{"formula": "Ni2 O6 Ru1 Sc1", "sg": "R3, no. 146", "xc": "r2SCAN+U", "ρ [g/cm^3]": 5.67}
{"formula": "RbAgHgF6", "sg": "F-43m", "xc": "r²SCAN", "remark": "the magnetic order is undecided", "largest atom-resolved magnetic moment [μB]": 0.18, "net magnetization [T]": 0.02, "absolute value of the spin polarization at EF [%]": 20, "lowest energy among non-FM spin configurations, referenced to FM [meV per magnetic atom]": 10}
{"formula": "layered LiCoO2", "sg": "R-3m, no. 166", "xc": "r²SCAN", "cell volume per atom [Å^3/atom]": 7.9, "expt.": "volume 8.06 Å³/atom (diffraction)"}
{"formula": "Cu1 Mn1 Na1 Te2", "sg": "R3m, no. 160", "xc": "r²SCAN", "cell volume per atom [Å^3/atom]": 25.7}
{"formula": "K1 Mn1 Rh1 S3", "sg": "R-3m, no. 166", "xc": "r²SCAN", "cell volume per atom [Å^3/atom]": 20.2}
{"formula": "Al2 H3 O6 V1", "sg": "Pmn21, no. 31", "xc": "r2SCAN+U+rVV10", "cell volume per atom [Å^3/atom]": 7.4}
{"formula": "In1 Pd9", "sg": "C2, no. 5", "xc": "PBE", "ρ [g/cm^3]": 11.27, "energy above the convex hull of competing phases [meV per atom]": 26, "cohesive energy per atom [eV/atom]": 3.74, "density of states at the Fermi energy [per eV per atom]": 1.91}
{"formula": "Fe1 H1 Mn3 O8", "sg": "Cm, no. 8", "xc": "r²SCAN", "largest atom-resolved magnetic moment [μB]": 3.80, "net magnetization [T]": 0.20, "lowest energy among non-FM spin configurations, referenced to FM [meV per magnetic atom]": -63.8}
{"formula": "Na2SiSe3", "sg": "C2", "xc": "r²SCAN", "ρ [g/cm^3]": 3.24, "cohesive energy per atom [eV/atom]": 3.37}
{"formula": "MnFeIrPt", "sg": "P4mm", "xc": "PBE", "net magnetic moment μ [μB per atom]": 0.00}
{"formula": "BaCu2GeS4", "sg": "I222", "xc": "HSE06", "calculated minimum direct band gap [eV]": 1.62, "expt.": "BaCu2GeS4 (P3121): band gap 2.49 eV (UV-vis diffuse reflectance)"}
{"formula": "NaTlTe2", "sg": "I4/mcm", "xc": "r2SCAN+rVV10", "cell volume per atom [Å^3/atom]": 31.1}
{"formula": "C3 Ta1 U2", "sg": "R-3m, no. 166", "xc": "the Hubbard-I limit (on PBEsol, with multiplets scaled as the lanthanides' are)", "valence state of the f-block ion (Hubbard-I limit)": 4, "valence-band-to-f charge-transfer energy in the Hubbard-I approximation [eV]": 1.2}
{"formula": "As3 Bi4 K3", "sg": "P-3, no. 147", "xc": "PBE", "net magnetic moment μ [μB per atom]": 0.00}
{"formula": "Mn2TlSbTe", "sg": "I4mm", "xc": "r²SCAN", "cell volume per atom [Å^3/atom]": 29.0}
{"formula": "Co1 F5 Sr1", "sg": "C2/c, no. 15", "xc": "PBE+U", "ρ [g/cm^3]": 3.49}